B$_{4}$P$_{3}$Sb (No. 156), uniaxial [1$\bar{1}$00] strain of +1% | r2SCAN | cell volume per atom 13.3 Å3/atom
NbAgGa$_{2}$ (No. 123) | LDA | cell volume per atom 15.4 Å3/atom
BaCaCu$_{2}$P$_{2}$ (No. 164) | PBEsol | cell volume per atom 20.0 Å3/atom
germanium monosulfide (GeS) (No. 31) | rVV10 | cell volume per atom 22.2 Å3/atom [measured: GeS (Pnma): volume 20.48 Å³/atom (diffraction)]